Simulation summary

Task: estimate the PET-OMat-S (machine-learned potential) result for the Ag$_2$CuAl (010) surface (space group Cm, no. 8) (d$_{slab}$ = 5.9 Å).
Answer: specific surface energy 1.10 J/m2

Task: estimate the MACE-MPA-0 (machine-learned potential) result for TiHfZrNbO$_8$ (space group Pmmm, no. 47).
Answer: V/N 12.3 Å³/atom

Q: What does DFT-PBEsol give for Cu replacing Ni ($\mathrm{Cu_{Ni}}$) (next to 4 Al and 10 Ni) in Ni$_3$Al$_2$ (space group P4/mmm, no. 123) (on 1 of 24 sublattice sites)?
A: The unit-cell parameter a is 2.873 Å, the cell parameter along the c axis is 13.89 Å, the mean dopant–neighbour distance over the 14 closest atoms is 2.608 Å and the volume change per atom is 0.274 %.

Q: What does DFT (r2SCAN) give for the CuPt-ordered In$_{0.5}$Al$_{0.5}$P (11$\bar{2}$0) surface (d$_{slab}$ = 8.1 Å)?
A: The electron affinity is 3.99 eV.

Q: What does DFT (r2SCAN) give for the ordered CdS$_{0.5}$Se$_{0.5}$ (100) surface (space group P4/nmm, no. 129) (d$_{slab}$ = 10.0 Å) (remark: doubtful: the gap is so narrow that the bands may be crossed or inverted)?
A: The calculated E$_g$ (direct) is 0.030 eV.

Task: estimate the PET-OMat-S (machine-learned potential) result for As replacing N ($\mathrm{As_{N}}$) (next to 3 W and 2 Zr) in ZrWN$_2$ (space group P$\bar{6}$m2, no. 187) (on 1 of 16 sublattice sites).
Answer: ΔE$_{sub}$ 3.55 eV

Q: What does DFT-PBE give for the TaRuO$_4$ (100) surface (space group Cmmm, no. 65) (d$_{slab}$ = 6.4 Å) (remark: doubtful: it includes the strain energy of another functional's geometry)?
A: The specific surface energy is 1.14 J/m2.

In the lab, BiSeBr (Pnma) shows an optical gap of 1.54 eV (light polarised E perpendicular to c).
Task: estimate the r²SCAN+D3(BJ) result for BiSeBr (space group Pnma).
Answer: calculated maximum bandgap in the neighbourhood of the Fermi energy 1.823 eV and calculated E$_{LUMO}$ − E$_{HOMO}$ 1.823 eV

In experiments on undoped GaN (2H, P63mc), the band gap is 3.39 eV (300 K).
Q: What does HSEsol give for neutral Ga on the N site ($\mathrm{Ga_{N}}$) in GaN (gallium nitride) (36-atom simulation cell, +0.75% equibiaxial strain parallel to (0001))?
A: The calculated maximum bandgap in the neighbourhood of the Fermi energy is 0.976 eV, the calculated E$_{LUMO}$ − E$_{HOMO}$ is 0.283 eV, the total spin moment per cell is 2 μ_B and the largest local spin magnetic moment μ$_{spin}$ is 0.232 μ_B.

Task: estimate the DFT-PBE result for the tetragonal cesium superoxide (100) surface (d$_{slab}$ = 11.2 Å).
Answer: vacuum work function 3.66 eV

When bulk SiO2 (P42/mnm) is measured, the optical gap is 8.75 eV (single crystal, 290 K, optical absorption threshold).
Q: What does PBEsol+D3(BJ) give for the (0001) surface of α-quartz SiO2 (space group P3221) (7.4 Å film)?
A: The calculated E$_g$ (direct) is 3.556 eV.

Task: estimate the DFT-PBEsol result for a neutral N vacancy ($\mathrm{V_{N}}$) (site 4 of 6) in Y$_3$Sc$_2$InN$_6$ (space group Pmm2, no. 25) (24-atom host supercell, chemical potentials taken from the elemental phases).
Answer: defect formation energy 2.42 eV

Task: estimate the DFT-PBE result for the Sn$_2$GeSeTe$_2$ (11$\bar{2}$0) surface (space group P3m1, no. 156) (d$_{slab}$ = 4.3 Å).
Answer: specific surface energy 0.15 J/m2

Q: What does DFT-PBE give for the full-Heusler LiPd$_2$Ge (110) surface (d$_{slab}$ = 8.5 Å)?
A: The vacuum work function is 4.04 eV.

Experiment gives the (110) surface of ZnTe (F-43m) a surface energy of 0.56 J/m² ((110) face, fracture energy, fracture experiments).
Q: What does PET-OMAD-S (machine-learned potential) give for the (110) surface of ZnTe (space group F-43m) (17.3 Å film)?
A: The specific surface energy is 0.32 J/m2.

Q: What does PET-OMAD-S (machine-learned potential) give for the (001) surface of B20 RhGe (space group P213) (7.3 Å film)?
A: The specific surface energy is 1.25 J/m2.